Calculated properties

Compound; Space group; Case; experiment; Functional; Remark; Result
ε-iron monosilicide; P2₁3; -0.8% uniaxial strain along [111]; unstrained FeSi (P213): band gap 0.06 eV (electrical transport); r2SCAN meta-GGA; -; calculated band gap E_g 0.31 eV
MoCrC₂; P6₃/mmc; +0.5% biaxial strain in the (0001) plane; -; GGA-PBEsol; -; "lattice parameter a 2.810 Å; c-axis length 10.84 Å; calculated density 7.703 g cm⁻³; mean distance to the closest neighbouring atom 2.079 Å; shortest C–neighbor distance in the first coordination shell 2.043 Å; longest center-to-vertex distance in the C coordination polyhedron 2.189 Å"
Co₃NiSi₈; Pmmm; +1% biaxial strain in the (001) plane; -; DFT-LDA; doubtful: the average over energy may be far from the value at the Fermi level itself, and can even change the other way; DOS near E_F (about ±0.4 eV) 0.274 states/eV per atom
CuAu-ordered Ga₂AsSb; -; -1.2% biaxial strain in the (001) plane; -; MACE-MPA-0 (machine-learned potential); -; V/N 26.4 Å³/atom
titanium orthosilicate; C2; -; -; SevenNet-l3i5 (machine-learned potential); -; ΔH_f -2.89 eV/atom
AlGa2As3; P3m1; -; -; GGA-PBEsol; -; "G_Hill 41.87 GPa; Hill Young's modulus E_H 104.8 GPa; Poisson's ratio from the Hill-averaged bulk and shear moduli 0.252; empirically estimated Vickers hardness 6.323 GPa; longitudinal acoustic velocity (polycrystalline average) 5.154 km/s"
MgBe₂As₂; P3̄m1; -; -; revPBE; -; V/N 16.5 Å³/atom
tetragonal TlSe; I4/mcm; -; volume 28.02 Å³/atom (diffraction); r2SCAN meta-GGA; -; V/N 29.4 Å³/atom
YGaScN₃; Cm; -; -; GGA-PBEsol; doubtful; reciprocal of the direction-averaged inverse hole effective mass 1.184 m_0
GeSiS4; I-4; +1.5% uniaxial strain along [001]; -; GGA-PBE; -; lowest optical phonon frequency at Γ (imaginary shown as negative) 99.34 cm^-1
TaNBr; Cmmm; -; -; GGA-PBE; -; longest center-to-vertex distance in the Ta coordination polyhedron 2.091 Å
VNbO4; Cmmm; -; -; GGA-PBEsol; -; ΔH_f -2.54 eV/atom
Zn2PBr; R3m; +2% biaxial strain in the (0001) plane; -; DFT-LDA; -; "E_strain 7.563 meV per atom; average in-plane normal stress (+ tensile, − compressive) 2.839 GPa"
RuCo₂Si₆; P3̄m1; -; -; r2SCAN meta-GGA; -; "lattice parameter a 3.772 Å; c-axis length 9.679 Å; calculated density 5.394 g cm⁻³; mean distance to the closest neighbouring atom 2.286 Å"
aluminum oxide; R3̄; -; Al2O3 (R-3c): volume 8.47 Å³/atom (diffraction); r²SCAN+rVV10; -; V/N 8.9 Å³/atom
WMoSTe₃; P3m1; +1% biaxial strain in the (0001) plane; -; rev-vdW-DF2; -; lowest optical phonon frequency at Γ (imaginary shown as negative) 25.46 cm^-1
SiSn; Pmma; -; -; PBE+SOC; -; calculated band gap E_g 0.00 eV
cubic gallium(III) arsenide; -; +1.5% biaxial strain in the (001) plane; unstrained GaAs (sphalerite, F-43m): band gap 1.43 eV (at Γ); GW (G₀W₀@PBEsol); -; calculated band gap E_g 1.04 eV
Hf₃TiO₈; Pmm2; -; -; SevenNet-l3i5 (machine-learned potential); -; ΔH_f -3.33 eV/atom
InGa₂Sb₂As; P3m1; at 6 GPa; -; WC; doubtful: the gap is so narrow that the bands may be crossed or inverted; calculated direct gap E_g,dir 0.131 eV
ScZnTlC₂; P4̄m2; at 20 GPa; -; RPBE; -; V/N 14.4 Å³/atom
tantala; Pmmn; -; -; mBJ; -; CBM effective mass 0.56 m_0
PtTe2; -; sheet, +2.25% uniaxial strain along a shortest lattice vector; -; GGA-PBEsol; doubtful; CBM effective mass 0.19 m_0
Bi2SbTe3; P-3m1; -; -; GGA-PBEsol; -; V/N 31.2 Å³/atom
CsRbPbCl₆; F4̄3m; -; -; GGA-PBEsol; doubtful; reciprocal of the direction-averaged inverse hole effective mass 1.486 m_0
sulphur; P3₂21; -; -; PBEsol+D3; -; CBM effective mass 1.08 m_0
GaInB2As4; P4/mmm; -; -; LAK; doubtful; DOS near E_F (about ±0.2 eV) 0.488 states/eV per atom
InGa₃O₆; R3; -; -; WC; doubtful; reciprocal of the direction-averaged inverse hole effective mass 1.473 m_0
InAgO; P4/mmm; -; -; DFT-LDA; -; "elastic stiffness coefficient c13 86.78 GPa; elastic stiffness coefficient c33 189.3 GPa; elastic stiffness coefficient c44 4.16 GPa; Poisson's ratio from the Hill-averaged bulk and shear moduli 0.462; longitudinal acoustic velocity (polycrystalline average) 3.663 km/s; aggregate shear-wave velocity V_S 0.973 km/s"
Ti₂CSe₂; I4/mmm; on the lattice of Ti2CS2; -; r²SCAN+rVV10; without LO-TO splitting; top zone-centre optical mode 578 cm^-1
TaSiC₂; P3m1; -; -; GGA-PBE; -; "DOS near E_F (about ±0.2 eV) 0.487 states/eV per atom; Fermi velocity averaged over the Fermi surface 3.309 10⁵ m/s"
Ag₂Cd; Immm; +1.2% biaxial strain in the (001) plane; -; GGA-PBE; doubtful; E_strain 1.661 meV per atom